Computed values

Ni2HfSnO6 [R3] by DFT-PBE => volume 11 Å³ per atom
monoclinic Mo3CrCN3 [Pm], at 3 GPa by DFT-PBEsol => volume 9 Å³ per atom
rhombohedral CuIn [R-3m], at 10 GPa by DFT-PBE => volume 17 Å³ per atom
tetragonal HgSWO6 [P-421m] by rev-vdW-DF2 => volume 14 Å³ per atom
tetragonal GeYSbS4 [I-4m2] by DFT-PBEsol => volume 23 Å³ per atom
orthorhombic ditantalum pentoxide [Pbam] by DFT-r2SCAN => volume 17 Å³ per atom; vs measured: Ta2O5 (Pmmm): volume 12.73 Å³/atom (diffraction)
B1 indium(II) selenide by DFT (LDA) => volume 24 Å³ per atom
orthorhombic TiTaAl2 [Pmmm] by PET-OMat-S (machine-learned potential) => volume 16 Å³ per atom
hexagonal V2WMoS8 [P-6m2] by PBE+D3(BJ) => volume 17 Å³ per atom
rhombohedral Sn3PtS8 [R-3m], +0.8% biaxial strain in the (0001) plane by DFT-PBE => volume 24 Å³ per atom
Pt2Pd2Si3Ge [Pm] by PET-OMat-S (machine-learned potential) => volume 16 Å³ per atom
A-lanthanum sesquioxide, -4.5% biaxial strain in the (11-20) plane by DFT-PBEsol => volume 15 Å³ per atom; vs measured: unstrained La2O3 (Ia-3): volume 18.62 Å³/atom (diffraction)